| Formula | Symmetry | Method | Result | experimental value |
|---|---|---|---|---|
| c-Zr3N4 | I-43d | r2SCANh | cell parameter a 6.764 Å | a = 6.74 Å (powder) |
| V6O13 | C2/m | HSEsol | local spin moment on V 0.79 μ_B; local spin moment on O 0.21 μ_B | - |
| MnP-type NiSi | Pnma | MACE-MPA-0 (a learned potential that was trained on PBE), at its own relaxed structure and not DFT's | V/N 12.1 Å^3/atom | volume = 12.09 Å³/atom (diffraction) |
| ZrSeS | P3m1 | r2SCAN-L | theoretical bandgap energy 0.92 eV | ZrSeS (P-3m1): band gap = 1.46 eV (single crystal, n-type, approximate) |